First-principles data

Calculations on Na4CoO3 [#9] with r²SCAN yield a calculated density of 2.87 g/cm^3, an energy relative to competing phases of 0 meV per atom and an E_coh per atom of 3.58 eV/atom.
Calculations on Cs4SrMnSe4 [I222] with GGA-PBE yield a formation enthalpy of -1.2 eV/atom.
With HSE, we obtain for CaGeF6 [#148] a calculated minimum direct energy gap of 8.83 eV, a calculated density of 2.90 g/cm^3 and an energy relative to competing phases of -60 meV per atom.
Calculations on LaGdAsTe [P21/m] with GGA-PBE yield a maximum atomic magnetic moment μ_max of 6.91 μ_B, a saturation magnetization of 0.00 T, an abs(P(EF)) of 0.0 % and an E(lowest non-FM order) − E(FM) of -6 meV per magnetic atom.
Calculations on K2AgBr3F [#38] with r2SCAN+rVV10 yield a maximum atomic magnetic moment μ_max of 0.27 μ_B, a saturation magnetization of 0.00 T and an E(lowest non-FM order) − E(FM) of -33 meV per magnetic atom.
With GGA-PBE, we obtain for RbTaB2O6 [#31] a calculated density of 4.37 g/cm^3 and an E_coh per atom of 6.60 eV/atom.
Calculations on Lu3O3(BO3) [Pnma] with r²SCAN yield a magnetization M of 0.0 μ_B/atom.
As measured, PbBiO2I (tetragonal, I4/mmm) has a band gap of 1.92 eV (powder, UV-Vis diffuse reflectance). Calculations on PbBiO2I (lead bismuth oxyiodide) [#62] with HSE yield a calculated E_gap of 2.8 eV.
Calculations on Gd3O2Cl5 [P21/m] with r2SCAN+rVV10 yield a formation enthalpy of -3.1 eV/atom.
With r²SCAN, we obtain for Sr3Cu2O7 [#139] a formation enthalpy of -1.8 eV/atom.
With r2SCAN+U, we obtain for Fe5O(OH)3F6 [#1] a formation enthalpy of -1.9 eV/atom.
With r2SCAN+rVV10, we obtain for KTcF6 [#148] (remark: the magnetic order is undecided) a maximum atomic magnetic moment μ_max of 1.08 μ_B, a saturation magnetization of 0.21 T and an E(lowest non-FM order) − E(FM) of 0.0 meV per magnetic atom.
With r²SCAN, we obtain for Cs3PaO4 [#25] a magnetization M of 0.0 μ_B/atom.
With GGA-PBE, we obtain for HfCuSn [#186] an atomic volume of 19 Å^3/atom.
With HSE, we obtain for LiCaP [#194] a calculated E_gap of 1.9 eV.
Calculations on ZnTa2O6 [P42/mnm] with r²SCAN yield a magnetization M of 0.0 μ_B/atom.
With r²SCAN, we obtain for Zr2RuIrSn2 [#115] a formation enthalpy of -0.6 eV/atom.
With r2SCAN with spin-orbit coupling in second variation, we obtain for double perovskite Ba2MnMoO6 [Fm-3m] a r2SCAN m_orb at the site with the largest local moment of 0.003 μ_B.
Calculations on LiEuO2 [#14] (U: 5, valence: 3) with r2SCAN+U, with Eu³⁺ and U = 5 eV yield a position of the highest occupied 4f level (r2SCAN+U) of -3.5 eV and a position of the lowest unoccupied 4f level (r2SCAN+U) of 2.3 eV.
Calculations on CsNaCuSb [Pbcm] with HSE yield a calculated E_gap of 1.6 eV.
With r2SCAN+U, we obtain for Al2V3Mo7O18 [#1] a calculated E_gap of 1.4 eV.
With HSEsol, we obtain for BaBeGe2Te6 [#1] a calculated E_gap of 1.2 eV.
Calculations on CsCe3Br10 [#225] with r2SCAN+U yield a B0 of 36 GPa.
Calculations on Pt4Sn6Bi3Sb3 [#146] with r²SCAN yield a magnetization M of 0.0 μ_B/atom.